First-principles data

Q: What does LAK give for cobalt(II) metaphosphate (P-31m) (remark: not the ground state)?
A: The maximum local spin moment is 2.756 μB.

Task: estimate the MACE-MPA-0 (machine-learned potential) result for Pb2Mn2STe3 (C2/m) (remark: not the ground state).
Answer: V/N 27.5 A^3/atom

Q: What does HSE06 hybrid DFT give for Cu2CdIn2Se5 (Cm) (-1.6% biaxial strain in the (001) plane)?
A: The calculated lowest direct bandgap is 0.619 eV, the strain energy is 2.847 meV/atom and the mean in-plane normal stress in the tension-positive convention is -1.124 GPa.

Q: What does MN15-L give for CaLaPt2Ni6B2 (P6/mmm) (+2% biaxial strain in the (0001) plane)?
A: The reflectance at 589 nm is 55.28 %, the n(589 nm) is 3.393, the imaginary part of the refractive index at 589 nm is 3.324, the n(193 nm) is 1.312 and the imaginary part of the refractive index at 193 nm is 1.696.

Task: estimate the PET-OMat-S (machine-learned potential) result for LaNiRuSi2 (P4/nmm).
Answer: E_form -0.80 eV/atom

Q: What does r2SCAN meta-GGA give for Sc4ZrHg (P4/mmm)?
A: The E_form is -0.14 eV/atom.

Task: estimate the r2SCAN meta-GGA result for In5GaP3Sb3 (P3m1).
Answer: lattice parameter a 4.352 Å, lattice parameter c 21.42 Å, theoretical density 5.207 g/cc, average nearest-neighbor distance 2.583 Å, shortest Ga nearest-neighbour distance 2.366 Å and largest Ga–ligand distance in the first coordination shell 2.665 Å

Q: What does r2SCAN meta-GGA give for Ni3Cd (I4/mmm)?
A: The near-Fermi-level density of states (DOS, window half-width ≈ 0.2 eV) is 0.779 states/eV per atom, the spin polarization ratio near the Fermi energy is -53.17 % and the maximum local spin moment is 0.538 μB.

Task: estimate the DFT (PBEsol) result for MoPd7Pt (Imm2).
Answer: near-Fermi-level density of states (DOS, window half-width ≈ 0.2 eV) 0.882 states/eV per atom

Q: What does r2SCAN meta-GGA give for Ca3PBrCl2 (P4/mmm)?
A: The Hill-averaged shear modulus G_H is 28.79 GPa, the VRH Young's modulus is 70.47 GPa, the elastic stiffness c11 is 98.28 GPa, the elastic stiffness c12 is 12.43 GPa and the elastic stiffness c13 is 14.23 GPa.

Q: What does DFT (PBEsol) give for Sc5Co4In (P4/mmm)?
A: The elastic stiffness c44 is 56.76 GPa, the maximum local spin moment is 0.542 μB, the VRH Poisson's ratio is 0.311, the longitudinal sound speed in the polycrystalline material is 5.351 km s⁻¹, the speed of sound (shear waves, polycrystal) is 2.800 km s⁻¹ and the Debye temperature Θ_D from the average sound velocity is 370.2 K.

Q: What does PET-OMat-S (machine-learned potential) give for Ce3Ni2B2N3 (I4/mmm)?
A: The V/N is 12.9 A^3/atom.
Experiment gives it a volume of 13.01 Å³/atom (diffraction).

Task: estimate the r2SCAN+rVV10 result for RhCo6Pt (P-6m2).
Answer: net spin moment 1.56 μB/atom

Q: What does r2SCAN meta-GGA give for PbSnSTe (P4/mmm)?
A: The lattice parameter a is 4.371 Å, the lattice parameter c is 6.248 Å, the theoretical density is 6.755 g/cc and the average nearest-neighbor distance is 3.091 Å.

Task: estimate the MACE-MPA-0 (machine-learned potential) result for ordered Ge0.8Sn0.2O (I4).
Answer: V/N 15.2 A^3/atom

Task: estimate the SOGGA result for C4H5N3O5 (P-1) (-2.4% biaxial strain in the (001) plane) (remark: doubtful).
Answer: m_e* 4.98 m_0